{"compound": "Zn2PbO4", "space_group": "Cmmm", "method": "SevenNet-0 (machine-learned potential)", "bulk modulus [GPa]": 123}
{"compound": "TiPt3", "space_group": "I4/mmm", "method": "DFT-LDA", "volume [Å³/atom]": 14.5, "experiment": "TiPt3 (P-3m1): volume 14.61 Å³/atom (diffraction)"}